PBE predicts that Co₂PtPdSi₂ (P4̄m2) has a cell volume per atom of 13.9 Å³/atom.
PBE predicts that CaCu5-type LaCo₅ has a N(E) within ~0.2 eV of EF of 1.531 states/eV per atom, a spin polarization near the Fermi level of -80.50 % and a highest spin magnetic moment among all atomic sites of 1.450 Bohr magnetons. In the lab, it shows an ordered moment of 1.76 μB (for Co, 293 K, time-of-flight neutron powder diffraction).
LDA gives SnGeS₂ (Pmn2₁) (+3.6% shear strain between [001] and [100]) (remark: doubtful) an average electron effective mass of 0.30 m_e.
PBE gives α-cristobalite silicon(IV) oxide a computed direct gap Eg,dir of 5.504 eV. Experiment gives SiO2 (P42/mnm) an optical gap of 8.75 eV (single crystal, 290 K, optical absorption threshold).